Calculated properties

zirconium titanate (ZrTiO4) (Cmmm), biaxially strained by +1.6% in the (100) plane, cell otherwise fixed by DFT-PBE -> ΔE vs. the undeformed cell 9.142 meV/atom, avg. in-plane stress (+ = tension) 7.862 GPa
gallium(III) phosphide (GaP) (R-3m), +1% equibiaxial strain in (11-20) by r2SCAN+D4 -> calculated E_g^dir 1.574 eV [expt.: unstrained GaP (F-43m): smallest direct gap 2.74 eV (gap at the Γ point)]
Li1 Na1 Nb2 O6 (R3) by PBE+D2 -> calculated band-gap energy 3.26 eV
low cristobalite (silicon dioxide) by DFT-PBE -> calculated band-gap energy 5.63 eV [expt.: SiO2 (quartz, P3121): band gap 9.0 eV (approximate)]
Pb2CaWO6 (Fm-3m) by DFT-PBEsol -> lowest optical phonon frequency at Γ (imaginary shown as negative) -197.9 1/cm, average high-frequency dielectric constant 6.835, directionally averaged long-wavelength refractive index 2.614, signed birefringence (n_ε − n_ω) 0.000
Pb1 S1 Se1 Sn1 (Amm2), -3% strain applied along the [100] axis by r2SCAN+rVV10 -> distance from Se to its farthest first-shell neighbor 2.982 Å, average transverse strain 0.980 %
K2TeO3 (P-3) by DFT-PBEsol -> cell length a 6.283 Å, c-axis length 6.976 Å, ρ 3.534 g/cm^3, avg. NN distance r_NN 2.164 Å, smallest first-neighbour distance of oxygen 1.877 Å, distance from O to its farthest first-shell neighbor 1.877 Å [expt.: a = 6.279, c = 7.069 Å (diffraction)]
wolframite-type magnesium tungsten oxide (P2/c), -3% equibiaxial strain in (010) by mBJ -> m_e* 2.15 m₀
Bi1 Ga1 O3 (P6_3/mmc) by SevenNet-l3i5 (machine-learned potential) -> mean atomic volume 13.9 Å^3/atom
Mg2 N4 Si1 Sn1 (I-4), -0.75% equibiaxial strain in (100) by DFT-PBE -> c-axis length 8.823 Å, ρ 4.216 g/cm^3, avg. NN distance r_NN 1.893 Å, smallest first-neighbour distance of silicon 1.771 Å, distance from Si to its farthest first-shell neighbor 1.772 Å, perpendicular strain ε_⊥ along the (100) normal 0.736 %
rock-salt indium(III) antimonide (Fm-3m) by DFT-PBE -> average DOS within approximately ±0.2 eV of the Fermi level 0.658 states/eV per atom, ⟨v_F⟩ 9.756 10⁵ m/s
Cd2 Se1 Te1 (P3m1) by SevenNet-l3i5 (machine-learned potential) -> lowest optical phonon frequency at Γ (imaginary shown as negative) 30.28 1/cm
Ag3Au3Sn2 (P-6m2), on the lattice of Ag3Cu3Sn2 by DFT-r2SCAN -> avg. NN distance r_NN 2.803 Å, mean bond length between the Au site and its 12 nearest neighbours 2.864 Å
As1 Cl1 Mg2 (P3m1), -1.2% equibiaxial strain in (0001) by PBE+D3(BJ) (remark: without LO-TO splitting) -> top zone-centre optical mode 353 1/cm
Ag1 Nb1 (P4/mmm) by DFT-PBE (remark: doubtful: it includes the strain energy of another functional's geometry) -> structural energy difference relative to the Pmma form -4.58 meV/atom
Na5 S2 Se2 Y1 (P2_1) by DFT-PBEsol -> ρ 2.839 g/cm^3, avg. NN distance r_NN 2.739 Å, cell length a 6.631 Å, cell length b 9.286 Å, c-axis length 8.091 Å, cell angle beta (conventional cell) 90.00 °